Computed values

HSE06 run on FeSi-type RuGe finished: calculated widest gap near the Fermi level = 0.632 eV, calculated gap between filled and empty levels = 0.632 eV; vs lab value: band gap 0.15 eV (B20 cubic, ceramic, electrical resistivity)
PBEsol+DMFT run on RuCoAl [F-43m, #216] finished: largest lasting moment of a d shell in the paramagnet = 1.001 μB, largest instantaneous moment of a d shell = 1.714 μB
r2SCAN+D3(BJ) run on double perovskite La2ZnTiO6, Sc_La, 1/8 substitution (remark: doubtful: the cell isn't fully relaxed) finished: calculated widest gap near the Fermi level = 3.360 eV, calculated gap between filled and empty levels = 3.360 eV; vs lab value: undoped La2ZnTiO6 (P21/c): band gap 3.9 eV (powder, diffuse reflectance)
r2SCAN run on Hf6GeAs2 [P-62m] finished: volume = 19.2 Å³ per atom
TM run on Y2Pd6Sb3 [P31m, #157], Sn_Sb, 1/9 substitution (remark: doubtful: it includes the strain energy of another functional's geometry) finished: substitution energy = 0.12 eV
SevenNet-0 (machine-learned potential) run on Li2SiO3(110) surface [Cmc2_1, #36], d_slab = 14.0 Å finished: surface energy = 0.93 J/m²
HSEsol run on BaPdS2, (110) slab, thickness of about 11 Å, with substitution of the outermost Ba by Pb finished: electron affinity = 3.99 eV
PET-OMat-S (machine-learned potential) run on Hf2IrNi3Si4 [P-4m2, #115], Zr_Hf, 1/8 substitution finished: substitution energy = -0.31 eV
MACE-MPA-0 (machine-learned potential) run on AgCuZnSnTe4 [I-4, #82], Ga_Zn, 1/5 substitution finished: substitution energy = 0.20 eV
r2SCAN+SOC run on Rh5CuAl4 [P4/mmm, #123], neutral Cu_Rh (next to 4 Al and 4 Cu), 40-atom host supercell finished: density of states within about 0.4 eV of the Fermi level = 0.278 states/eV per atom
mTASK run on SnPt2O6 [C2/m], sheet, 2 layers finished: calculated band gap = 2.52 eV
PBEsol run on Sn3O4 [Pbam], (100) surface, 18.2 Å film finished: ionization energy = 5.26 eV
LAK run on Ge8S3Se4Te [Pm, #6], neutral V_Se (site 4 of 4), 32-atom supercell, elemental reference states (remark: doubtful: it includes the strain energy of another functional's geometry) finished: formation energy = 1.94 eV
PBEsol run on SrCo4Ge6, (001) slab, roughly 8 angstroms thick, using the ordered phase's crystallographic axes, outermost germanium atoms replaced by silicon finished: mean distance to the nearest neighbour = 2.348 Å, height between the outermost atoms = 7.668 Å, distance from a replaced site to the nearest atom of the rest of the film = 2.280 Å
HSEsol run on zinc-blende CdSe [F-43m], Te substituting for Cd, 25% Te finished: calculated widest gap near the Fermi level = 1.172 eV, calculated gap between filled and empty levels = 1.172 eV; vs lab value: undoped CdSe (zincblende, F-43m): band gap 1.7 eV (300 K)
PBEsol run on Sc2Ni5Cu5 [Pmmm, #47], neutral V_Ni (next to 5 Cu and 3 Ni), 24-atom host supercell finished: density of states within about 0.4 eV of the Fermi level = 0.711 states/eV per atom
PBEsol+D3 run on LiCN4H2O [P-1], sheet, 1 layer finished: ionization energy = 5.61 eV
r2SCAN run on SrGaN [P4/nmm, #129] finished: calculated band gap = 0.00 eV
PBEsol run on In5Ga3As8 [R3], Pb substituting for Ga, 1 in 6 finished: substitution energy = 0.72 eV
AM05 run on Y4InS2 [P2_1/m, #11], Sn_In, 1/4 substitution (remark: doubtful: it includes the strain energy of another functional's geometry) finished: substitution energy = -0.63 eV
r2SCAN run on Fe2Co3Pt4(001) surface [C2/m, #12], d_slab = 7.5 Å finished: magnetic moment = 1.62 μB per atom
HISS run on SrSbS2I [P2_1/m, #11] finished: calculated smallest direct gap = 3.228 eV, hole mass (harmonic mean over directions) = 0.686 m_e
r2SCAN+D3(BJ)-ATM run on Fr2CdSe2 [Ibam], neutral Cd vacancy, 30-atom cell finished: calculated widest gap near the Fermi level = 1.976 eV, calculated gap between filled and empty levels = 0.000 eV
r2SCAN+rVV10+SOC run on In4GaAlSb6 [C2, #5], Cd_In (site 2 of 4), 1/12 substitution finished: density of states within about 0.4 eV of the Fermi level = 0.367 states/eV per atom
HSE06 run on KCuSe [P6_3/mmc, #194], P_Se, 1/8 substitution (remark: doubtful: a missing or small moment may come from starting with too little spin, or none) finished: net spin moment of the cell = 0.000 μB, largest spin moment on one atom = 0.000 μB
r2SCAN0 run on CaGeO3 wollastonite [P-1, #2], Si_Ge (site 2 of 3), 1/6 substitution finished: calculated widest gap near the Fermi level = 6.693 eV, calculated gap between filled and empty levels = 6.693 eV
MACE-MPA-0 (machine-learned potential) run on EuAuZn2Ge [Fmm2, #42] finished: elastic constant C44 = 30.00 GPa, Poisson's ratio (Hill average) = 0.341, longitudinal speed of sound in a polycrystal = 3.331 km/s, transverse speed of sound in a polycrystal = 1.638 km/s, elastic Debye temperature = 199.7 K
MACE-MPA-0 (machine-learned potential) run on Mg2La3In [P4/mmm, #123] (remark: without LO-TO splitting) finished: highest zone-center phonon = 195 cm⁻¹
r2SCAN run on Cs5AuAs2(11-20) surface [R-3m, #166], d_slab = 6.1 Å finished: ionization energy = 1.27 eV
r2SCAN run on Zr2CoGe(100) surface [P2_1/m, #11], d_slab = 10.1 Å finished: work function = 3.37 eV
HSE06 run on PdCu6 [R-3m, #166], neutral Pd_Cu (site 3 of 3), 28-atom host supercell finished: density of states within about 0.4 eV of the Fermi level = 0.229 states/eV per atom
r2SCAN run on ZrNiBi [F-43m], (110) surface, 8.8 Å film finished: mean distance to the nearest neighbour = 2.615 Å, distance between the film's outermost nuclei = 7.142 Å, shortest distance between two atoms = 2.526 Å